Computed values

rhombohedral Pt4SnS6 (R-3m); r2SCAN+rVV10; rigidity modulus: 24 GPa; tensile modulus: 61 GPa
Mg3W2Mo3N10 (P63/mmc), (0001) surface; r²SCAN; WF: 3.33 eV
hexagonal Ge2S3 (P63/mmc); vdW-DF-cx; theoretical density: 4.16 g/cc; energy relative to competing phases: 40 meV/atom; DOS at the Fermi level: 0.27 per eV per atom
tetragonal Bi2Se2Cl7 (P4/n); r2SCAN+D4, at 0 K, by one route; spontaneous polarization: 0 μC cm⁻²
orthorhombic NaMgBi (Pbca), (010) face; r²SCAN; surface formation energy: 0.42 J m-2
In2N (P-3m1); r²SCAN; rigidity modulus: 30 GPa; tensile modulus: 79 GPa
Ba2InNpS6 (P21/c); r²SCAN; rigidity modulus: 24 GPa; tensile modulus: 63 GPa
hexagonal SrAlSn (P-6m2); r²SCAN; B0: 41 GPa
Ga2Al5P5S3 (Pmc21), (210) surface; r²SCAN (remark: perhaps lowered by a distortion); surface formation energy: 0.67 J m-2
tetragonal Na2HgGeS4 (I-42m); r²SCAN; rigidity modulus: 8 GPa; tensile modulus: 21 GPa
ZnGa4P4S (R3m); HSE06; calculated lowest direct bandgap: 2.19 eV
monoclinic SrB2C8 (C2/c), temperature: 300, mass of: Sr, mass: 137.3; Boltzmann equation in r2SCAN, with Sr's mass set to 137.3; directionally averaged κL at 300 K from the r2SCAN phonon BTE with one element's mass altered: 52.26 W/(m·K); largest principal value of the r2SCAN BTE lattice thermal conductivity tensor at 300 K with the mass of one element artificially altered: 84.54 W/(m·K); lowest directional κL at 300 K (r2SCAN, phonon BTE, mass of one element altered): 6.27 W/(m·K); κ_lat anisotropy ratio (max/min) at 300 K from the r2SCAN phonon BTE with mass substitution on a single element: 13.48; isotopically pure average lattice thermal conductivity at 300 K (r2SCAN, BTE, one element's mass changed): 57.95 W/(m·K); mean phonon Γ/ω at 300 K (r2SCAN BTE, atomic mass of one species altered): 0.85 %
orthorhombic V3O7F (Pmmn), (011) face; r²SCAN; E_vac − E_VBM: 8.71 eV
Li5Cu2Si2 (P-3m1), (10-10) surface; r²SCAN; WF: 2.91 eV
orthorhombic Na8CaPd (Cmcm); revTPSS; theoretical density: 1.60 g/cc; DOS at the Fermi level: 0.44 per eV per atom
monoclinic HfTaO3N (P21); HSE06; calculated E_gap: 4.22 eV [experimental value: Ta0.5Hf0.5N0.5O1.5 (alloy, P21/c): band gap 2.27 eV (diffuse reflectance)]
orthorhombic germanium diarsenide (Pmc21); HSE06; calculated lowest direct bandgap: 1.80 eV [experimental value: GeAs2 (Pbam): band gap 1.06 eV]
triclinic Be2GaVO6 (P-1); G0W0 with spin-orbit coupling; calculated E_gap: 3.40 eV
trigonal GaAlN2 (P3m1), (10-13) face; r²SCAN; surface formation energy: 2.73 J m-2
FePt2Zn (P4/mmm); r²SCAN; formation energy from the elements: -0.48 eV atom⁻¹
Hg(IO3)2 (P21); an optimally tuned hybrid (PBE-based); tuned short-range Hartree–Fock exchange fraction: 24.1 %; Wannier spread Ω of the orbital used for tuning: 0.93 Å²
Sc3Hf2Pt2Au3Sn5 (Imm2); HSE06; formation energy from the elements: -0.94 eV atom⁻¹
orthorhombic zinc nitride fluoride (Pna21); r²SCAN; total (electronic + ionic) dielectric constant: 7.7
Sr3PbS4 (Pm-3m); r2SCAN+rVV10; rigidity modulus: 34 GPa; tensile modulus: 84 GPa
tetragonal TaV2O6 (P41); r2SCAN+U; B0: 225 GPa
rhombohedral hexafluoroethane (R-3); r2SCAN+rVV10; theoretical density: 2.49 g/cc; energy relative to competing phases: 66 meV/atom; crystal binding energy relative to isolated atoms: 4.43 eV atom⁻¹
Sr3NiO4 (Cmcm); r2SCAN+rVV10; mean atomic volume: 14.5 Å3/atom
monoclinic In16O17 (Cm), temperature: 300; Boltzmann equation in r2SCAN; mean κ_lat at T = 300 K obtained by solving the phonon Boltzmann equation with r2SCAN force constants: 2.43 W/(m·K); lattice thermal conductivity along the least conductive direction at 300 K (BTE, r2SCAN): 1.09 W/(m·K); κph anisotropy ratio (max/min, 300 K, r2SCAN-BTE): 2.98; mean relative phonon linewidth at 300 K (BTE, r2SCAN): 7.79 %; fractional contribution of intermode tunnelling to κph at T = 300 K from the phonon Boltzmann equation in r2SCAN: 33.57 %
tetragonal Hg2In4Sn3 (I4/mmm), (114) face; r²SCAN; surface formation energy: 0.33 J m-2
2H-barium nickelate, (10-10) face, nonmagnetic calculation; r2SCAN+U+rVV10; surface formation energy: 0.87 J m-2
triclinic Na4WO5 (P-1); r2SCAN+U; mean atomic volume: 11.9 Å3/atom
tetragonal BeAl2SiN4 (I-4); r²SCAN; formation energy from the elements: -1.48 eV atom⁻¹